DFT results

With PBEsol, we obtain for tetragonal ZnGa$_2$Po$_4$ [I$\bar{4}$2m, no. 121] a cell parameter a of 6.079 angstrom, a c-axis lattice parameter of 12.21 angstrom, a theoretical density of 7.662 g/cc, an avg. NN distance r$_{NN}$ of 2.734 angstrom and a mean interatomic distance between polonium and its 3 nearest neighbouring atoms of 2.739 angstrom. Calculations on Pd substituting for Pt in PtCu3 [Pm-3m] (1 in 8) with r²SCAN yield a cell parameter a of 3.682 angstrom, a mean dopant–neighbour distance over the 12 closest atoms of 2.603 angstrom and a relative variation of the volume per atom of -0.107 %. With r²SCAN, we obtain for Se on the Fe site in rhombohedral BiFeO$_3$ [R3c, no. 161] (1 out of 8) a cell parameter a of 5.621 angstrom, a c-axis lattice parameter of 14.18 angstrom, a mean dopant–neighbour distance over the 6 closest atoms of 2.118 angstrom and a relative variation of the volume per atom of 3.833 %. With HSE06, we obtain for Fe on the In site in wolframite InNbO$_4$ (1 out of 4) a cell parameter a of 4.790 angstrom, a unit-cell parameter b of 5.759 angstrom, a c-axis lattice parameter of 5.101 angstrom, a mean dopant–neighbour distance over the 6 closest atoms of 2.068 angstrom and a relative variation of the volume per atom of -2.384 %. With r²SCAN, we obtain for Fe on the Ir site (site 1 of 3) in orthorhombic Ir$_5$Al [Cmmm, no. 65] (1 out of 30) a cell parameter a of 3.847 angstrom, a unit-cell parameter b of 11.54 angstrom, a c-axis lattice parameter of 3.811 angstrom, a mean dopant–neighbour distance over the 12 closest atoms of 2.716 angstrom and a relative variation of the volume per atom of -0.257 %. With r²SCAN, we obtain for Ba substituting for Sr in CrB-type SrGe [Cmcm] (1 in 16) a cell parameter a of 4.845 angstrom, a unit-cell parameter b of 11.41 angstrom, a c-axis lattice parameter of 4.212 angstrom, a mean dopant–neighbour distance over the 15 closest atoms of 3.742 angstrom and a relative variation of the volume per atom of 0.985 %. Calculations on S on the As site (8-fold site) in tetragonal Nb$_4$Rh$_5$As$_5$ [I$\bar{4}$, no. 82] (1 out of 15) with r²SCAN yield a cell parameter a of 9.303 angstrom, a c-axis lattice parameter of 5.951 angstrom, a mean dopant–neighbour distance over the 8 closest atoms of 2.755 angstrom and a relative variation of the volume per atom of -0.306 %. Calculations on monoclinic PbCd$_5$S$_2$Se$_4$ [Cm, no. 8] with HSE06 yield a cell parameter a of 18.86 angstrom, a unit-cell parameter b of 4.311 angstrom and a c-axis lattice parameter of 8.821 angstrom. With PBEsol, we obtain for YAsS [Pnma] a cell parameter a of 16.78 angstrom, a unit-cell parameter b of 3.777 angstrom, a c-axis lattice parameter of 3.806 angstrom, a theoretical density of 5.395 g/cc, an avg. NN distance r$_{NN}$ of 2.682 angstrom and a shortest interatomic distance d$_{min}$ of 2.521 angstrom. As measured, YAsS (Pnma) has a = 16.889, b = 3.806, c = 3.841 Å (high-resolution synchrotron powder X-ray diffraction, on the paper's own axes). With r²SCAN, we obtain for hexagonal LaZnSi [P6$_3$/mmc, no. 194] a cell parameter a of 4.201 angstrom and a c-axis lattice parameter of 8.846 angstrom. With r²SCAN, we obtain for monoclinic Zn$_2$SSe [Pm, no. 6] a cell parameter a of 6.770 angstrom, a unit-cell parameter b of 3.908 angstrom and a c-axis lattice parameter of 9.567 angstrom. With r²SCAN, we obtain for Ge on the Al site (site 2 of 5) in monoclinic Ti$_2$NbAl$_9$ [C2/m, no. 12] (1 out of 27) a cell parameter a of 9.381 angstrom, a unit-cell parameter b of 3.818 angstrom, a c-axis lattice parameter of 11.47 angstrom, a mean dopant–neighbour distance over the 12 closest atoms of 2.823 angstrom and a relative variation of the volume per atom of -0.253 %. Calculations on Ga on the Pd site in orthorhombic BaPdCl$_4$ [Pbcn, no. 60] (1 out of 4) with r²SCAN yield a cell parameter a of 6.949 angstrom, a unit-cell parameter b of 12.81 angstrom, a c-axis lattice parameter of 7.421 angstrom, a mean dopant–neighbour distance over the 4 closest atoms of 2.270 angstrom and a relative variation of the volume per atom of 0.065 %. With r²SCAN, we obtain for Ge on the In site in tetragonal InSn$_3$ [I4/mmm, no. 139] (1 out of 8) a cell parameter a of 4.979 angstrom, a c-axis lattice parameter of 8.664 angstrom, a mean dopant–neighbour distance over the 12 closest atoms of 3.278 angstrom and a relative variation of the volume per atom of -0.609 %. With r²SCAN, we obtain for cubic LuPo [Fm$\bar{3}$m, no. 225] a cell parameter a of 6.212 angstrom. As measured, it has a = 6.159 Å (X-ray diffraction). With r²SCAN, we obtain for Cr substituting for Fe in FeSi2 [P4/mmm] (1 in 8) a cell parameter a of 2.700 angstrom, a c-axis lattice parameter of 5.104 angstrom, a mean dopant–neighbour distance over the 8 closest atoms of 2.351 angstrom and a relative variation of the volume per atom of 1.423 %.